Calculated properties

Task: estimate the r²SCAN result for V6Cr5Ni (space group Immm, no. 71).
Answer: average volume per atom 12.6 A^3/atom

Q: What does r²SCAN+U give for NaAlNpO5 (space group C2/c, no. 15)?
A: The average volume per atom is 13.9 A^3/atom.

Task: estimate the r²SCAN result for NaGe(CO3)(PO4) (space group P21/m, no. 11).
Answer: average volume per atom 12.1 A^3/atom

Task: estimate the r²SCAN result for Ca4PtAg2 (space group R-3m, no. 166).
Answer: average volume per atom 26.9 A^3/atom

Task: estimate the r²SCAN+U result for CoSc2IrO8 (space group Cmmm).
Answer: average volume per atom 11.3 A^3/atom

Task: estimate the r²SCAN result for Zr2Rh2Sn (space group P4/mbm, no. 127).
Answer: average volume per atom 18.6 A^3/atom

Task: estimate the r²SCAN+U result for Li3Mg2UO6 (space group C2/m, no. 12).
Answer: average volume per atom 10.3 A^3/atom

Q: What does r²SCAN give for PtAu2F8 (space group P21/c)?
A: The average volume per atom is 13.7 A^3/atom.

Task: estimate the r²SCAN+rVV10 result for C6H6ClN5 (space group P21, no. 4).
Answer: average volume per atom 10.6 A^3/atom
In experiments on C6H6ClN5 (P21), the volume is 11.12 Å³/atom (298 K, diffraction).

Q: What does r²SCAN give for Bi3W2SbO12 (space group P1, no. 1)?
A: The average volume per atom is 13.9 A^3/atom.

Q: What does r²SCAN give for Hf2Mn3Si (space group C2/m, no. 12)?
A: The average volume per atom is 15.1 A^3/atom.

Q: What does r²SCAN+rVV10 give for NpHBr6 (space group C2/m)?
A: The average volume per atom is 30.9 A^3/atom.

Task: estimate the r²SCAN+U+rVV10 result for TlMnSnBr6 (space group P312, no. 149).
Answer: average volume per atom 33.5 A^3/atom

Task: estimate the r²SCAN+U result for Tl2PuI4Br2 (space group P-1, no. 2).
Answer: average volume per atom 42.2 A^3/atom

Task: estimate the r²SCAN+rVV10 result for K3Er2SbTe6 (space group C2/m, no. 12).
Answer: average volume per atom 34.6 A^3/atom

Task: estimate the r²SCAN result for La4Zn3Ga (space group R-3m, no. 166).
Answer: average volume per atom 26.6 A^3/atom

Q: What does r²SCAN+U give for PrCu3Fe4O12 (space group Im-3)?
A: The average volume per atom is 10.2 A^3/atom.
When it is measured, the volume is 10.15 Å³/atom (300 K, diffraction).

Q: What does r²SCAN give for LaRh2Ir3 (space group P6/mmm, no. 191)?
A: The average volume per atom is 17.5 A^3/atom.

Q: What does r²SCAN+rVV10 give for Rb2KPbBr6 (space group P21/c, no. 14)?
A: The average volume per atom is 37.0 A^3/atom.

Task: estimate the r²SCAN result for LiTiCoSi (space group F-43m, no. 216).
Answer: average volume per atom 11.6 A^3/atom

Task: estimate the r²SCAN result for CrIrAl2 (space group Fm-3m, no. 225).
Answer: average volume per atom 13.7 A^3/atom

Q: What does r²SCAN give for ordered Ta0.5Nb0.5Zn2 (space group F-43m, no. 216)?
A: The average volume per atom is 14.6 A^3/atom.

Q: What does r²SCAN give for Zr5FeSb2 (space group I4/mcm, no. 140)?
A: The average volume per atom is 21.3 A^3/atom.

Q: What does r²SCAN give for Au4SiBi (space group Cmcm, no. 63)?
A: The average volume per atom is 21.1 A^3/atom.

Task: estimate the r²SCAN+U result for CuAs2O6 (space group C2/m, no. 12).
Answer: average volume per atom 9.9 A^3/atom

Q: What does r²SCAN+U give for CoWO3F2 (space group Cmcm)?
A: The average volume per atom is 12.7 A^3/atom.

Q: What does r²SCAN give for Ti2TaMo (space group Immm)?
A: The average volume per atom is 16.8 A^3/atom.

Q: What does r²SCAN+rVV10 give for Rb6ICl5 (space group C2/m, no. 12)?
A: The average volume per atom is 37.3 A^3/atom.

Task: estimate the r²SCAN+rVV10 result for AcSbS3 (space group P21/m).
Answer: average volume per atom 25.8 A^3/atom

Q: What does r²SCAN give for La2Ni3Si5 (space group Ibam, no. 72)?
A: The average volume per atom is 16.3 A^3/atom.

Task: estimate the r²SCAN+rVV10 result for Rb3NdTb2Se6 (space group C2/m, no. 12).
Answer: average volume per atom 30.9 A^3/atom

Q: What does r²SCAN+rVV10 give for CuBrCl3 (space group P-1, no. 2)?
A: The average volume per atom is 24.3 A^3/atom.